DFT results

crystal & space group & method & theoretical band gap [eV] & experiment \\
\hline
Rb3PuO4(OH)2·H2O & P21/c & DFT-HSE06 & 3.73 & - \\
Tl6RuO6 & R-3 & DFT-HSE06 & 0.00 & - \\
SrBi2IrO6 & P21/c & DFT-HSE06 & 1.36 & - \\
Sr$_{3}$CaFe$_{4}$O$_{12}$ & #38 & DFT-HSE06 & 0.00 & - \\
La$_{4}$PtTeSe$_{2}$ & #10 & DFT-HSE06 & 0.00 & - \\
Rb2Sc2US6 & C2/m, #12 & DFT-HSE06 & 2.63 & - \\
Nb$_{2}$NiRuSn$_{2}$ & #122 & DFT-HSE06 & 0.57 & - \\
alpha-Zn$_{2}$V$_{2}$O$_{7}$ & - & DFT-HSE06 & 4.04 & - \\
MnFe5Co6 & Immm & DFT-r2SCAN & 0.00 & - \\
hexagonal diamond Si & - & DFT-HSE06 & 0.97 & band gap = 1.2 eV (4-layer polytype, optical transmission) \\
Fe7(PO4)6 & P-1 & DFT-HSE06 & 1.48 & - \\
anti-K2NiF4-type Ba$_{4}$Sb$_{2}$O & - & DFT-HSE06 & 1.16 & - \\
Bi2O2S & I4/mmm & DFT-HSE06 & 1.55 & - \\
Sc4NiRu3 & P4/mmm & DFT-r2SCAN & 0.00 & - \\
Ta$_{2}$Co$_{2}$AlSb & #122 & GW (G₀W₀@r2SCAN) & 1.22 & - \\
C$_{10}$H$_{8}$B$_{2}$N$_{4}$F$_{4}$ & #12 & DFT-HSE06 & 2.23 & - \\